Calculated properties

LuPo (space group P63/mmc); HISS; mean atomic volume 30 Å³/atom; vs measured: LuPo (Fm-3m): volume 29.20 Å³/atom (diffraction)
Cu6GeSi (space group Pmm2), -1% uniaxial strain along [100]; r2SCAN; optical reflectivity at a wavelength of 589 nm 45.81 %; optical constant n at 589 nm 2.777; k (589 nm) 2.496; optical constant n at 193 nm 1.496; k (193 nm) 2.008
CLu2N2O2 (space group P-3m1); SevenNet-l3i5 (machine-learned potential); VRH shear modulus G 36.62 GPa; Young's modulus E in the Hill approximation 100.8 GPa; elastic constant C11 193.7 GPa; elastic constant C12 99.96 GPa; elastic constant C13 97.32 GPa; elastic constant C33 257.0 GPa
Fe2Ir4Pt3 (space group C2/m), on the lattice of Fe2Ir4Ni3; HSE06; electronic density of states near the Fermi level (within about 0.2 eV) 0.565 states/eV per atom; spin polarisation near the Fermi level 4.48 %; largest on-site spin moment 3.367 μ_B
HfP2Sc (space group R-3m); MACE-MPA-0 (machine-learned potential); mean atomic volume 18 Å³/atom
S8Sn2TiV (space group P-3m1); LDA (remark: doubtful: it includes the strain energy of another functional's geometry); ΔEf -0.8 eV per atom
K2H4CoTe2O10 (space group P-1); HSE12s; largest on-site spin moment 0.899 μ_B; 50th-percentile optical transition energy 5.573 eV
S2Se2Te2W3 (space group P3m1), at 1.5 GPa; TASK; electron effective mass 0.59 m₀